Simulation summary

- PdNiGe (space group Pmn2_1): r2SCAN meta-GGA density of states within about 0.4 eV of the Fermi level 0.370 states/eV per atom
- Sn2PbGe8Si3 (space group Cm): PET-OMat-S (machine-learned potential) shear modulus (Hill average) 33.21 GPa, Young's modulus (Hill average) 82.02 GPa, highest zone-centre vibration of the computed cell 426.8 cm⁻¹, energy of mixing from Sn3Ge8Si3 and Pb3Ge8Si3 in the Cm structure 0.953 meV/atom
- HfPtS4 (space group P2/m), 2D sheet, 2 layers: DFT (PBEsol) (remark: doubtful: the cells may differ in a second way, such as a distortion that only some of them made, so their differences needn't come from the stated change) electron affinity 5.26 eV
- 2H epsilon-GaSe, 2D sheet, 2 layers: PBE+D3(BJ) calculated band gap 1.50 eV [expt.: GaSe (trilayer, P-6m2): band gap = 2.3 eV (few layers, film, 3 layers, scanning tunnelling spectroscopy)]